W2S3Te (No. 164) / PBE+D3(BJ) / lattice parameter a 3.234 Å / lattice constant c 25.14 Å / mass density 8.623 g/cm3 / ⟨dNN⟩ 2.466 Å
InGa3Al4N8 (No. 8) / r2SCAN / lattice parameter a 21.38 Å / b 3.184 Å / lattice constant c 5.541 Å / mass density 4.959 g/cm3 / ⟨dNN⟩ 1.912 Å / interaxial angle β in the conventional cell 105.0 degrees
SnPtS4 (P3m1), -2.4% uniaxial strain along [11-20] / PBE+D3(BJ) / lattice parameter a 3.601 Å / lattice constant c 11.02 Å / mass density 6.021 g/cm3 / ⟨dNN⟩ 2.468 Å / shortest S nearest-neighbour distance 2.386 Å / largest S–ligand distance in the first coordination shell 2.575 Å
CsW3O9 (No. 191), external pressure of 7.5 GPa / PBEsol / lattice parameter a 7.322 Å / lattice constant c 3.787 Å / mass density 7.823 g/cm3 / ⟨dNN⟩ 2.002 Å / shortest Cs nearest-neighbour distance 3.265 Å / largest Cs–ligand distance in the first coordination shell 4.122 Å
Rb3CrF6 (Fm-3m) / PBE+U / lattice parameter a 9.214 Å; vs expt.: a = 9.03 Å (cubic high-temperature form)
MnCoSi (Pnma) / PBEsol / lattice parameter a 5.612 Å / b 3.601 Å / lattice constant c 6.780 Å / mass density 6.882 g/cm3 / ⟨dNN⟩ 2.309 Å; vs expt.: a = 5.869, b = 3.687, c = 6.854 Å (orthorhombic Pnma, 300 K, neutron powder diffraction, on the paper's own axes)
Al2PAs (R3m), at 2 GPa / PBE / lattice parameter a 3.937 Å / lattice constant c 19.30 Å / mass density 3.074 g/cm3 / ⟨dNN⟩ 2.390 Å / shortest Al nearest-neighbour distance 2.368 Å / largest Al–ligand distance in the first coordination shell 2.454 Å
In2GaAlN4 (No. 8), [100] axis strained uniaxially by +0.75% / PBE / lattice parameter a 12.45 Å / b 3.356 Å / lattice constant c 5.868 Å / mass density 5.865 g/cm3 / ⟨dNN⟩ 1.991 Å / shortest N nearest-neighbour distance 1.935 Å
Ge3C (No. 186), ε_biax = +1.5% in the (0001) plane / PBE / lattice parameter a 3.712 Å / lattice constant c 12.25 Å / mass density 5.225 g/cm3 / ⟨dNN⟩ 2.156 Å / shortest C nearest-neighbour distance 2.012 Å / largest C–ligand distance in the first coordination shell 2.220 Å
Al2O3 (No. 160) / PBE / lattice parameter a 3.035 Å / lattice constant c 17.50 Å / mass density 3.639 g/cm3 / ⟨dNN⟩ 1.883 Å / shortest Al nearest-neighbour distance 1.752 Å / largest Al–ligand distance in the first coordination shell 2.006 Å; vs expt.: Al2O3 (phase not stated): density 3.97 g/cm³ (298 K, fibers)
Ge4SSe2Te (No. 6), [100] axis strained uniaxially by -2% / rev-vdW-DF2 / lattice parameter a 4.374 Å / b 3.951 Å / lattice constant c 11.16 Å / mass density 5.235 g/cm3 / ⟨dNN⟩ 2.554 Å / shortest S nearest-neighbour distance 2.402 Å
Sr3CoNiO6 (No. 167) / PBE+U / lattice parameter a 9.600 Å / lattice constant c 10.84 Å
CsLiO (No. 63) / PBEsol (remark: doubtful) / lattice parameter a 5.309 Å
Fe2Pt3Co3 (No. 99), ε_biax = +2.4% in the (001) plane / PBEsol / lattice parameter a 3.826 Å / lattice constant c 6.964 Å / mass density 14.23 g/cm3 / ⟨dNN⟩ 2.509 Å / shortest Pt nearest-neighbour distance 2.546 Å / largest Pt–ligand distance in the first coordination shell 2.783 Å
Co3Cu3Cd2N2 (No. 115), ε_biax = +1.6% in the (001) plane / PBE / lattice parameter a 3.960 Å / lattice constant c 7.738 Å / mass density 8.487 g/cm3 / ⟨dNN⟩ 2.108 Å / shortest Co nearest-neighbour distance 1.880 Å / largest Co–ligand distance in the first coordination shell 1.980 Å
LuGaO3 (No. 194), [1-100] axis strained uniaxially by -3.6% / PBEsol / lattice parameter a 3.335 Å / lattice constant c 11.73 Å / mass density 8.408 g/cm3 / ⟨dNN⟩ 1.976 Å / shortest Ga nearest-neighbour distance 1.922 Å / largest Ga–ligand distance in the first coordination shell 1.956 Å; vs expt.: unstrained LuGaO3 (phase not stated): density 8.8 g/cm³